Calculated properties

| Compound | Symmetry | System | experiment | Method | Volume [Å³ per atom] |
|---|---|---|---|---|---|
| SiO$_{2}$ | Ama2 | under biaxial strain of +1% in the (100) plane | unstrained SiO2 (P3221): volume 12.57 Å³/atom (diffraction) | non-SCC DFTB (tight binding) | 14.4 |
| HfGe$_{2}$TiO$_{8}$ | Pmm2 | uniaxial [010] strain of +3% | - | PET-OMat-S+D3(BJ) (machine-learned potential) | 11.4 |